DFT results

Formula  Symmetry  System  Method  Volume per atom [Å3/atom]  experiment
C4Cl4S3  P-1  at 3 GPa  SevenNet-l3i5+D3(BJ) (machine-learned potential)  16.6  C4Cl4S3 (P-1) at ambient pressure: volume 21.18 Å³/atom (180 K, diffraction)
hexagonal CaAs  P-62m, No. 189  uniaxially strained by +1% along [0001]  r2SCAN meta-GGA  26.7  unstrained CaAs (P-62m): volume 26.39 Å³/atom (diffraction)
rhombohedral Ga6AlAsSb6  R3m, No. 160  at 2 GPa  PET-OMAD-S (machine-learned potential)  26.8  -
orthorhombic AgRu2Al3In  Amm2, No. 38  biaxial ε_∥ = +3.6%, (001) plane  DFT (PBEsol)  15.8  -